DFT results

[MACE-MPA-0 (machine-learned potential)] chalcopyrite AgAlSe2: atomic volume = 25.4 Å³ per atom; vs observed: volume 23.83 Å³/atom (diffraction)
[PBE] W2B in I4/mcm, No. 140, -2% biaxial strain in the (001) plane: atomic volume = 12.2 Å³ per atom; vs observed: unstrained W2B (I4/mcm): volume 12.26 Å³/atom (diffraction)
[PBE] ordered Mg0.2Zn0.8O in R3m, No. 160: atomic volume = 12.3 Å³ per atom
[PBE] hexagonal GaP, -0.75% biaxial strain in the (0001) plane: atomic volume = 20.6 Å³ per atom; vs observed: unstrained GaP (F-43m): volume 20.24 Å³/atom (diffraction)
[GFN1-xTB (tight binding)] ordered WS1.5Se0.5 in Imm2, No. 44 (remark: doubtful: it relaxed to a cell whose proportions differ from the given one's by over 8%): atomic volume = 17.5 Å³ per atom
[SevenNet-l3i5 (machine-learned potential)] ordered W0.5Mo0.5O3 in P4/mmm, No. 123, at 5 GPa: atomic volume = 14.0 Å³ per atom
[GFN1-xTB (tight binding)] Si2CGe in Pm, at 3 GPa: atomic volume = 16.3 Å³ per atom
[PBE] ScNbO4 in P-4m2, No. 115: atomic volume = 10.8 Å³ per atom
[LDA] rock-salt CdTe: atomic volume = 26.1 Å³ per atom; vs observed: CdTe (F-43m): volume 34.01 Å³/atom (diffraction)
[PBEsol] VTaCSi in R3m, No. 160: atomic volume = 12.6 Å³ per atom
[RPBE] CoAl3 in P4/mmm, No. 123, -1.2% uniaxial strain along [100]: atomic volume = 14.5 Å³ per atom
[TPSS] body-centered cubic Ta: atomic volume = 18.0 Å³ per atom; vs observed: volume 18.01 Å³/atom (diffraction)
[MACE-MPA-0 (machine-learned potential)] BaSrTiO4 in I4mm, No. 107: atomic volume = 14.9 Å³ per atom
[PET-MAD-S 1.6 (machine-learned potential)] Pb2Si in Imm2, at 4 GPa: atomic volume = 31.1 Å³ per atom
[PBEsol] Ba2La2MnO6 in I4/mmm: atomic volume = 16.4 Å³ per atom
[GFN1-xTB (tight binding)] In6P5As in C222: atomic volume = 26.8 Å³ per atom
[PET-OMAD-S (machine-learned potential)] SnPb4CGe4 in R3m, No. 160: atomic volume = 28.3 Å³ per atom
[PET-OMat-S (machine-learned potential)] SrZrNi4P4 in C2/m, No. 12, -1% biaxial strain in the (100) plane: atomic volume = 14.0 Å³ per atom
[PBE] ordered Ge0.75Sn0.25 in R3m, No. 160, +1.5% uniaxial strain along [11-20]: atomic volume = 27.2 Å³ per atom
[r2SCAN] NiCo2Si6 in P-3m1, No. 164: atomic volume = 12.6 Å³ per atom
[MACE-MPA-0 (machine-learned potential)] Ga3InP4 in Cm: atomic volume = 22.4 Å³ per atom
[SevenNet-l3i5 (machine-learned potential)] InAlGe in P63/mmc, No. 194: atomic volume = 23.8 Å³ per atom
[PET-MAD-S 1.6 (machine-learned potential)] Ti3VSi2Ge2 in Pmmm, No. 47, +0.8% biaxial strain in the (001) plane: atomic volume = 14.9 Å³ per atom
[PBEsol] SiP2O7 in P63/m, No. 176, -1.5% biaxial strain in the (0001) plane: atomic volume = 11.4 Å³ per atom; vs observed: unstrained SiP2O7 (P21/c): volume 10.88 Å³/atom (diffraction)
[MACE-MPA-0+D3(BJ) (machine-learned potential)] CdCl2-type NiCl2, -3% biaxial strain in the (0001) plane: atomic volume = 19.8 Å³ per atom; vs observed: unstrained NiCl2 (R-3m): volume 20.31 Å³/atom (diffraction)
[PBE] Y6AlN7 in C2/m: atomic volume = 14.0 Å³ per atom
[MEAM (force field)] C5Si7 in P3m1: atomic volume = 11.7 Å³ per atom
[PBE] BiTaO4 in Cmc21, No. 36, -0.75% uniaxial strain along [100]: atomic volume = 14.5 Å³ per atom; vs observed: unstrained BiTaO4 (Pnna): volume 13.72 Å³/atom (diffraction)
[SevenNet-l3i5 (machine-learned potential)] BiRuO3 in R3c: atomic volume = 12.8 Å³ per atom
[PBEsol] NaAuC2N2 in R-3, No. 148, +0.5% biaxial strain in the (0001) plane: atomic volume = 17.1 Å³ per atom
[PBEsol] Si3GeN4SeO in P1, No. 1: atomic volume = 13.1 Å³ per atom
[GFN1-xTB (tight binding)] zinc-blende AlP in F-43m, +0.8% uniaxial strain along [110]: atomic volume = 21.6 Å³ per atom